Formula  Space group  Case  Functional  Average volume per atom [Å³ per atom]  experiment
WZrSi₂  #44  -  r2SCAN+D3(BJ)-ATM+SOC  16.4  -
Pd7In  I4/mmm  +3% uniaxial strain along [100]  PBEsol  15.1  -
CdH₄O₂Br₂  #12  -  PBEsol  17.2  -
Nb₂IrPd  #123  -  WC  15.7  -
Si3Ni2  I4/mmm  -  r²SCAN  11.9  -
MnPtF₆  #148  -  HSE06  14.3  volume = 13.30 Å³/atom (diffraction)
GaAl₂BSb₄  #6  -  r²SCAN  26.2  -
CsRbNaAlH₆  #216  biaxially strained by +1% in the (001) plane  SCAN  15.0  -
C14 Be2Mo  P63/mmc  -  PET-OMAD-S (machine-learned potential)  10.2  -
chalcostibite copper antimony disulphide  -  -2.4% [010] uniaxial strain  PBEsol  19.8  unstrained CuSbS2 (Pnma): volume = 20.70 Å³/atom (diffraction)
MgZn₃S₂Se₂  #42  -  PET-OMat-S (machine-learned potential)  22.6  -
TiNi5  Cmmm  -  r²SCAN  11.1  -
AgNb3O8  C2/c  -  PBEsol  12.4  AgNb3O8 (Ibam): volume = 11.16 Å³/atom (diffraction)
NaAgLiSb  #186  -  vdW-DF-cx  22.1  -
CsLaTl2I6  R3  -  WC  48.5  -
RbCsNa₂SeS  #44  -  PBEsol  30.0  -
In₃Sc₂Au₂Zn  #115  -  SevenNet-l3i5 (machine-learned potential)  20.1  -
CaLa₂SbN  #123  -  SG4  24.3  -
BaCo2C2  I4/mmm  -  BLYP  14.2  -
ordered Zn₀.₇₅Cd₀.₂₅Te  #215  -  PBEsol  29.4  -
SrSnV₂O₈  #164  biaxially strained by -3% in the (11-20) plane  MACE-MPA-0 (machine-learned potential)  15.7  -
HfV₃Si₂C₆  #156  -  optB88-vdW  11.8  -
GaAlS₂Se  #8  biaxially strained by +1% in the (100) plane  LDA  22.0  -
CsBeAs  #12  -  PBEsol  27.9  -
RaMgPH  #156  -  PET-MAD-S 1.6 (machine-learned potential)  23.6  -
In₃GaAlSb₅  #160  -  PBEsol  32.3  -
Al₄SiGe₃P₄  #8  -  PBEsol  21.1  -
orthorhombic zirconium(IV) molybdate  -  -1% [001] uniaxial strain  r²SCAN  18.1  unstrained ZrMo2O8 (Pmn21): volume = 17.87 Å³/atom (diffraction)
SrNiAuAg  R3m  -  MACE-MPA-0 (machine-learned potential)  23.3  -
ZrIr2Zn  P4/mmm  +0.75% biaxial strain in the (110) plane  PET-OMat-S (machine-learned potential)  16.0  -
LaTaN₂O  #42  -  LDA  12.7  -
Cs₂HgFBr₃  #71  -  LDA  32.0  -